Benchmark for damiaoite (PtIn2)

Lattice constant a. Calculations give 6.406 Å with DFT (r2SCAN), 6.373 Å with DFT (PBEsol) and 6.466 Å with DFT (PBE). In the lab it is 6.37 Å (polycrystal, Guinier powder XRD), 6.366 Å (cubic), 6.36 Å (CaF2 type) and 6.353 Å (fluorite).